Calculations on InC (No. 225) with PET-OMat-S (machine-learned potential) yield a formation energy from the elements of 1.44 eV/atom.
With DFT (PBE), we obtain for VSnS₂Se₂ (No. 156) a N(E) within ~0.2 eV of EF of 0.397 states/eV per atom, an electron spin polarization in an energy window around EF of 74.40 % and a largest single-site spin moment (m_max) of 1.526 μB.
With rigid-ion Morse (force field), we obtain for ordered Zr₀.₅Ti₀.₅O₂ (No. 65) (-2.4% biaxial strain in the (100) plane, other dimensions held) a strain energy of 26.33 meV per atom and an average in-plane stress (tensile positive) of -16.11 GPa.
Calculations on barium iron niobate (No. 123) (+3% biaxial strain in the (001) plane) with PET-OMat-S (machine-learned potential) (remark: not the ground state) yield a mean atomic volume of 14.5 Å3/atom.
Calculations on Hf2NbC2N (I4mm) (on the lattice of Hf2ZrC2N) with DFT (PBE) yield a N(E) within ~0.2 eV of EF of 0.314 states/eV per atom, a free-carrier plasma energy averaged over all directions of 5.546 eV, an in-plane Drude plasma frequency of 6.198 eV, a bare c-axis plasma frequency ωp,c of 3.927 eV, a bulk resistivity × MFP, directional mean of 11.24 10⁻¹⁶ Ω m² and a product of resistivity and electron mean free path in the ab plane of 9.418 10⁻¹⁶ Ω m².
With WC, we obtain for 2H-SiC (P63mc) (-0.5% uniaxial strain along [0001]) a theoretical bandgap energy of 2.19 eV. As measured, unstrained SiC (2H, P63mc) has a band gap of 3.3 eV.
Calculations on rhombohedral chromium(III) chloride with r2SCAN+rVV10 yield a mean atomic volume of 22.1 Å3/atom. Experiment gives CrCl3 (P3212) a volume of 22.60 Å³/atom (diffraction).
Calculations on ordered Ga₀.₄Al₀.₆As₀.₈Sb₀.₂ (No. 160) with TPSS yield a theoretical lowest direct band-gap energy E_dir of 0.223 eV.